DFT results

When CaAl2Si2-type Mg₂BaAs₂ is calculated with Slack's formula on r²SCAN+rVV10's elastic constants, the lattice thermal conductivity at 300 K by Slack's formula is 15.7 W/(m K).

When BiRbCs₂F₆ [Fm-3m, No. 225] is calculated with Slack's formula on r²SCAN's elastic constants, the lattice thermal conductivity at 300 K by Slack's formula is 0.1 W/(m K).

When Hg2TeBr6 [P1] is calculated with Slack's formula on r²SCAN+rVV10's elastic constants, the lattice thermal conductivity at 300 K by Slack's formula is 0.2 W/(m K).

When PaCsS₃ [Pm-3m, No. 221] is calculated with Slack's formula on r²SCAN+rVV10's elastic constants, the lattice thermal conductivity at 300 K by Slack's formula is 8.2 W/(m K).

When HgCuAgI₄ [I-4, No. 82] is calculated with Slack's formula on r²SCAN+rVV10's elastic constants, the lattice thermal conductivity at 300 K by Slack's formula is 0.4 W/(m K).

When TlCuSe [P4/nmm] is calculated with Slack's formula on r²SCAN's elastic constants, the lattice thermal conductivity at 300 K by Slack's formula is 0.0 W/(m K). Experimentally, it has a thermal conductivity of 0.7 W/(m K) (polycrystal, 295 K, laser flash with Dulong-Petit heat capacity).

We ran Slack's formula on r²SCAN's elastic constants on cubic Ca2Sn [Fm-3m] and found that its lattice thermal conductivity at 300 K by Slack's formula is 12.9 W/(m K).

When Mn₂Na₃SbO₆ [C2/m, No. 12] is calculated with Slack's formula on r²SCAN+U's elastic constants, the lattice thermal conductivity at 300 K by Slack's formula is 8.7 W/(m K).

When NaHSe [Cc] is calculated with Slack's formula on r²SCAN's elastic constants, the lattice thermal conductivity at 300 K by Slack's formula is 0.0 W/(m K).

We ran Slack's formula on r²SCAN's elastic constants on MoNaF₄ [C2/c, No. 15] and found that its lattice thermal conductivity at 300 K by Slack's formula is 2.3 W/(m K).

When fluorite neptunia is calculated with Slack's formula on r²SCAN's elastic constants, the lattice thermal conductivity at 300 K by Slack's formula is 8.8 W/(m K). Experiment gives it a thermal conductivity of 6.2 W/(m K) (298 K).

We ran Slack's formula on PBEsol's elastic constants on Rb5Au3S4 [C2] and found that its lattice thermal conductivity at 300 K by Slack's formula is 0.2 W/(m K).

We ran Slack's formula on r²SCAN's elastic constants on NaAlC₂O₆ [R-3, No. 148] and found that its lattice thermal conductivity at 300 K by Slack's formula is 9.0 W/(m K).

When CsRbS₂C₂N₂ [P1, No. 1] is calculated with Slack's formula on r²SCAN's elastic constants, the lattice thermal conductivity at 300 K by Slack's formula is 0.3 W/(m K).

When LaAuSn [F-43m] is calculated with Slack's formula on r²SCAN+rVV10's elastic constants, the lattice thermal conductivity at 300 K by Slack's formula is 5.3 W/(m K).

When cubic barium zirconium oxide is calculated with Slack's formula on r²SCAN's elastic constants, the lattice thermal conductivity at 300 K by Slack's formula is 36.3 W/(m K). In experiments on it, the thermal conductivity is 7.5 W/(m K) (300 K).

When PaCoGe [F-43m] is calculated with Slack's formula on r²SCAN's elastic constants, the lattice thermal conductivity at 300 K by Slack's formula is 9.6 W/(m K).

We ran Slack's formula on r²SCAN+rVV10's elastic constants on CuNaS [P4/nmm, No. 129] and found that its lattice thermal conductivity at 300 K by Slack's formula is 5.5 W/(m K).

We ran Slack's formula on r²SCAN's elastic constants on TiZnCu₂S₄ [I-4, No. 82] and found that its lattice thermal conductivity at 300 K by Slack's formula is 1.7 W/(m K).

When rhodium(VI) fluoride (RhF₆) [R-3, No. 148] is calculated with Slack's formula on r²SCAN's elastic constants, the lattice thermal conductivity at 300 K by Slack's formula is 0.5 W/(m K).

When RbFeO₅S [P2₁, No. 4] is calculated with Slack's formula on r²SCAN's elastic constants, the lattice thermal conductivity at 300 K by Slack's formula is 1.1 W/(m K).

We ran Slack's formula on r²SCAN+rVV10's elastic constants on AgKO₂ [Cmcm, No. 63] and found that its lattice thermal conductivity at 300 K by Slack's formula is 0.7 W/(m K).

When Mg8O7(OH)2 [C2/m] is calculated with Slack's formula on r²SCAN+rVV10's elastic constants, the lattice thermal conductivity at 300 K by Slack's formula is 19.3 W/(m K).

When KLiN₂O₆ [R-3, No. 148] is calculated with Slack's formula on r²SCAN's elastic constants, the lattice thermal conductivity at 300 K by Slack's formula is 0.9 W/(m K).

When ReNiBi₂AcO₉ [P2₁, No. 4] is calculated with Slack's formula on r²SCAN+U's elastic constants, the lattice thermal conductivity at 300 K by Slack's formula is 3.2 W/(m K).

We ran Slack's formula on r²SCAN's elastic constants on strontium magnesium niobate (Sr₃MgNb₂O₉) [P-3m1, No. 164] and found that its lattice thermal conductivity at 300 K by Slack's formula is 14.8 W/(m K).

We ran Slack's formula on r²SCAN's elastic constants on GdSbO4 [I41/a] and found that its lattice thermal conductivity at 300 K by Slack's formula is 1.3 W/(m K).

When RbTlNi3S4 [Fmm2] is calculated with Slack's formula on r²SCAN+rVV10's elastic constants, the lattice thermal conductivity at 300 K by Slack's formula is 0.7 W/(m K).